Q: What does PBEsol+DMFT give for orthorhombic TaCo₅ (Cmmm) (in the unit cell of TaRh₅)?
A: The max. long-lived d moment (PM state) is 1.118 Bohr magnetons, the largest instantaneous d-shell magnetic moment is 1.726 Bohr magnetons and the quasiparticle mass enhancement is 3.067.

Task: estimate the PET-MAD-S 1.6 (machine-learned potential) result for orthorhombic Sr₂Mg₂CdAgSn₄ (C222).
Answer: polycrystalline shear modulus in the Voigt-Reuss-Hill approximation 24.64 GPa, modulus of elasticity (Hill average) 62.53 GPa, highest Gamma-point phonon wavenumber of the calculated cell 236.8 cm^-1, enthalpy of mixing ΔH_mix from the I4̄m2 end members SrMgAgSn₂ and SrMgCdSn₂ -4.170 meV/atom, Poisson's ratio (Hill) 0.269 and polycrystalline longitudinal sound velocity 3.729 km/s

Task: estimate the DFT (r2SCAN) result for trigonal ordered Rb₀.₅K₁.₅NaAs (P3m1).
Answer: hole conductivity effective mass (directional harmonic mean) 0.935 m_0

Task: estimate the DFT (PBEsol) result for Ba2Al6BiSb (Amm2).
Answer: density of electronic states g(E) within roughly 0.2 eV on either side of the Fermi level 0.365 states/eV per atom

Q: What does GW (G0W0@r²SCAN) give for chalcopyrite silver gallium telluride?
A: The calculated E_g is 1.26 eV.
Experimentally, AgGaTe2 (I-42d) has a band gap of 1.32 eV (chalcopyrite, 300 K).

Task: estimate the DFT (r2SCAN) result for tetragonal BaY₂Ag₃ (P4/mmm).
Answer: calculated E_g 0.00 eV

Q: What does hybrid DFT (HSE06) give for hexagonal Y₃NiLi₂Al₃ (P6̄2m) (in the unit cell of Y₃NiZn₂Al₃) (remark: doubtful: a missing or small moment may come from starting with too little spin, or none)?
A: The density of electronic states g(E) within roughly 0.2 eV on either side of the Fermi level is 0.703 states/eV per atom.

Q: What does hybrid DFT (HSE06) give for hexagonal PdIn (P6/mmm) (remark: without LO-TO splitting)?
A: The maximum zone-center phonon frequency (no LO-TO splitting) is 225 cm^-1.

Task: estimate the DFT (PBEsol) result for rhombohedral Na₂AgRhCl₆ (R3).
Answer: second-order elastic constant C33 18.11 GPa, second-order elastic constant C44 5.40 GPa, Poisson's ratio (Hill) 0.316, polycrystalline longitudinal sound velocity 2.910 km/s, transverse elastic wave velocity in the polycrystal 1.510 km/s and Debye temperature from elastic constants 173.1 K

Q: What does PET-OMAD-S (machine-learned potential) give for cubic K₃NbS₄ (I4̄3m) (remark: without LO-TO splitting)?
A: The maximum zone-center phonon frequency (no LO-TO splitting) is 411 cm^-1.

Task: estimate the PET-OMAD-S (machine-learned potential) result for cubic AuSbSn (F4̄3m) (remark: without LO-TO splitting).
Answer: maximum zone-center phonon frequency (no LO-TO splitting) 106 cm^-1

Task: estimate the hybrid DFT (HSE06) result for KBiTi2O6 (P4mm) (remark: doubtful: it relaxed to a cell whose proportions differ from the given one's by over 8%).
Answer: heat of formation -2.51 eV atom⁻¹

Q: What does DFT (r2SCAN) give for α-cristobalite GeO2 (P41212)?
A: The wavenumber of the lowest-lying optical phonon at the Brillouin zone centre (negative if imaginary) is 71.50 cm^-1, the mean clamped-ion dielectric constant is 2.777, the direction-averaged n(0) is 1.666 and the optical birefringence (extraordinary minus ordinary) is -0.005.
When GeO2 (P42/mnm) is measured, the electronic permittivity is 4.4 (along c). When GeO2 (amorphous) is measured, the refractive index is 1.607 (at 589 nm). When GeO2 (hexagonal, P3121) is measured, the size of the birefringence is 0.04.

Q: What does MACE-MPA-0 (machine-learned potential) give for tetragonal BaLaCuSe₄ (I4mm) (remark: without LO-TO splitting)?
A: The maximum zone-center phonon frequency (no LO-TO splitting) is 190 cm^-1.

Q: What does r²SCAN+rVV10 give for tetragonal MnCo₂AgN (P4/mmm)?
A: The density of electronic states g(E) within roughly 0.2 eV on either side of the Fermi level is 0.540 states/eV per atom, the spin polarisation of the electronic states near the Fermi level is -62.02 % and the maximum local spin moment is 3.362 Bohr magnetons.

Q: What does MACE-MPA-0 (machine-learned potential) give for trigonal ordered Zr₁.₅Ti₀.₅NbN₃ (P3m1)?
A: The wavenumber of the lowest-lying optical phonon at the Brillouin zone centre (negative if imaginary) is 80.71 cm^-1.